| compound | space group | system | theory | remark | calculated band gap [eV] | lab value |
|---|---|---|---|---|---|---|
| Sr2RuAgN | P4/mmm | - | HSE06 | - | 0.0 | - |
| Zn5S2Se3 | Imm2 | +2.4% uniaxial strain along [010] | AM05 | - | 1.4 | ZnS0.4Se0.6 (alloy, F-43m): band gap 2.83 eV (film, optical transmittance) |
| CdZnTe2 | Cm | - | LDA | - | 0.9 | - |
| silver(I) iodide | Fm-3m | - | HSEsol | - | 1.5 | AgI (P63mc): band gap 2.8 eV |
| HfCrPt4 | Pmmm | - | r2SCAN | not the ground state | 0.0 | - |
| Na3Ba2CaP2As | Amm2 | on the lattice of Na3Ba2CaP2Sb | HSE06 | - | 1.8 | - |
| CuNiIn3 | P3m1 | - | r²SCAN+rVV10 | - | 0.0 | - |
| In3N2P | P3m1 | - | HSE06 | - | 0.0 | - |
| Rb2SnAs2 | Ibam | - | r2SCAN | - | 1.2 | - |
| delafossite CuAlO2 | R-3m | - | DD-RSH-CAM | - | 4.4 | - |
| Y2ScRh3 | P4/mmm | - | HSE06 | - | 0.0 | - |
| CsRb3Br3I | Amm2 | - | WC | - | 3.9 | - |
| CuSiPS | R3m | - | r2SCAN | - | 0.4 | - |
| InGaAl2N4 | P-42m | +2.4% biaxial strain in the (110) plane, other dimensions held | MN15 | - | 4.4 | - |
| Sb4Se3 | R-3m | +1% uniaxial strain along [1-100] | optPBE-vdW | - | 0.0 | - |
| CsMgSbBr6 | P312 | at 6 GPa | HSE06 | - | 3.1 | - |
| Sb2Se2Te | R3m | +1% uniaxial strain along [0001] | r²SCAN0 | doubtful: the step to a band edge, which was taken from another method's bands, may not hold here | 0.9 | - |
| strontium thioaluminate | I422 | on the lattice of BaAl2S4 | HSE06 | - | 4.6 | - |
| AgZnVO4 | I-4 | -0.8% biaxial strain in the (100) plane | HSE06 | - | 4.0 | - |
| In2AlN3 | P63mc | - | HSE06 | - | 1.5 | - |
| Ag2BaSrSb2 | P-4m2 | on the lattice of Na2BaSrSb2 | HSE06 | - | 0.8 | - |
| ZnGaAlSeTe3 | P1 | on the lattice of ZnInAlSeTe3 | optB88-vdW | - | 1.2 | - |
| Hf2Cl4I3Br | P1 | - | rVV10 | - | 2.3 | - |
| Na2ThBr6 | P-31m | - | vdW-DF2 | - | 3.5 | - |